Calculated properties

At the PBEsol level, Ni4FeRu3 in R-3m (at a pressure of 2.5 GPa) shows a total magnetic moment per atom of 0.55 μ_B/atom.
At the PBE+D3(BJ) level, PbGeO3 in Cmcm shows a bulk modulus K of 109 GPa. Experimentally, PbGeO3 (Pm-3m) has a bulk modulus of 196 GPa (powder, Birch-Murnaghan fit to diamond-anvil-cell P-V data).
At the PBEsol level, dhcp Al shows a volume of 16.3 Å^3/atom. Experimentally, Al (Fm-3m) has a volume of 16.41 Å³/atom (diffraction).
At the r2SCAN level, WSiC2 in P3m1 shows an average DOS within approximately ±0.4 eV of the Fermi level of 0.342 states/eV per atom.
At the PBEsol level, Gd2SiWO8 in I-4 (at 2 GPa) shows an a-axis lattice constant of 5.060 Å, a cell length c of 10.98 Å, a ρ of 7.731 g/cm³, a ⟨d_NN⟩ of 1.831 Å, a minimum distance from Gd to its nearest neighbors of 2.300 Å and a longest center-to-vertex distance in the Gd coordination polyhedron of 2.440 Å.
At the PBEsol+U level, HfTiSe4 in P21/m shows an average electron effective mass of 0.40 mₑ.
At the LDA level, GaAl3N4 in P-43m (at a pressure of 16 GPa) shows a total (electronic + ionic) dielectric constant of 8.0.
According to optB86b-vdW, MnCoGe in P63/mmc has an average DOS within approximately ±0.2 eV of the Fermi level of 0.805 states/eV per atom, a spin polarization ratio near the Fermi energy of -11.49 % and a maximum local spin moment of 2.481 Bohr magnetons. In the lab, it shows an ordered moment of 2.4 μB (hexagonal Ni2In-type, for Mn, NMR).
According to PBEsol, rutile WO2 in P42/mnm (remark: doubtful: it includes the strain energy of another functional's geometry) has a formation enthalpy of -1.94 eV atom⁻¹. In experiments on WO2 (P21/c), the formation enthalpy is -589.6 kJ/mol (298 K, Kubaschewski thermochemical tables).
According to MS2, delafossite InAgO2 in R-3m has an average electron effective mass of 0.31 mₑ.
According to PET-OMat-S (machine-learned potential), TiWO5 in I4mm has a volume of 18.0 Å^3/atom.
At the PET-OMat-S (machine-learned potential) level, RhCuAl2 in P4/mmm (remark: without LO-TO splitting) shows an ω_max(Γ) of 345 cm^-1.
At the LDA level, alpha-Al2O3 in R-3c shows a calculated direct band gap of 5.998 eV. When Al2O3 (R-3c) is measured, the band gap is 9.0 eV (α (corundum), approximate value).
According to PBEsol, Mg3Cd3P4 in P-42m has an a-axis lattice constant of 6.074 Å, a cell length c of 6.002 Å, a ρ of 4.005 g/cm³ and a ⟨d_NN⟩ of 2.602 Å.
At the PET-OMAD-S (machine-learned potential) level, SnWS4 in Imma shows a volume of 22.2 Å^3/atom.
At the PET-OMat-S (machine-learned potential) level, TaC in P63mc shows a bulk modulus K of 217 GPa. Measurements on TaC (Fm-3m) find a bulk modulus of 330 GPa (298 K, isothermal).
At the MACE-MPA-0 (machine-learned potential) level, ZrNb2N3 in P-3m1 shows a volume of 11.4 Å^3/atom.
According to CHGNet 0.3.0 (machine-learned potential), RbC8 in P6/mmm ((0001) biaxial strain, ε_∥ = +3%, ε_⊥ = 0) (remark: doubtful: it relaxed to a cell whose proportions differ from the given one's by over 8%) has a ΔE vs. the undeformed cell of 40.65 meV/atom and an average in-plane stress (tensile positive) of 15.73 GPa.
At the MACE-MPA-0+D3(BJ) (machine-learned potential) level, Sb2OSe2 in P4/nmm shows a lowest optical phonon frequency at Γ (imaginary shown as negative) of -91.64 cm^-1.
At the HSE06@PBE level, β-quartz GeO2 shows a calculated bandgap energy of 4.87 eV. When GeO2 (rutile, P42/mnm) is measured, the band gap is 4.68 eV (10 K, optical absorption).
According to PBE, wurtzite GaP in P63mc (+0.5% uniaxial strain along [1-100]) has a calculated bandgap energy of 1.41 eV. In the lab, GaP (P63mc) shows a band gap of 2.19 eV (nanostructure, film, 10 K, photoluminescence excitation).
At the MACE-MPA-0 (machine-learned potential) level, YInO2Se in P2/m (at 10 GPa) shows a volume of 17.6 Å^3/atom.
According to PET-MAD-S 1.6 (machine-learned potential), Cd5S3Se2 in R3m has a formation enthalpy of -0.80 eV atom⁻¹.
According to optB88-vdW, ZrP2 in P6/mmm has an average DOS within approximately ±0.2 eV of the Fermi level of 0.682 states/eV per atom.
At the GFN1-xTB (tight binding) level, Bi5SbSe3Te3 in P3m1 shows a bulk modulus K of 65 GPa.
According to LDA, θ-Al2Cu in I4/mcm (at a pressure of 6 GPa) has a volume of 13.4 Å^3/atom. As measured, Al2Cu (I4/mcm) at ambient pressure has a volume of 14.96 Å³/atom (diffraction).
According to LDA+U, K2AgFeF6 in Fm-3m (remark: not the ground state; doubtful) has an average electron effective mass of 7.89 mₑ.
At the PBE level, Ge2SSeTe2 in C2/m shows a mean bond length between the Ge site and its 6 nearest neighbours of 2.730 Å.
At the HSE06@PBE level, cubic CdO2 shows a calculated bandgap energy of 3.04 eV.
At the RPBE level, CuO in P42/mmc (at a pressure of 6 GPa) shows an average DOS within approximately ±0.2 eV of the Fermi level of 0.570 states/eV per atom and a mean Fermi velocity ⟨v_F⟩ of 2.896 10⁵ m/s.
According to rSCAN, SnSiGe2 in P-4m2 (-2% [100] uniaxial strain) has a volume of 24.6 Å^3/atom.
At the MACE-MPA-0 (machine-learned potential) level, MnRh6Co in P-6m2 (-3.6% [1-100] uniaxial strain, lateral dimensions fixed) shows a ΔE vs. the undeformed cell of 24.79 meV/atom and a uniaxial normal stress (compression negative) of -17.19 GPa.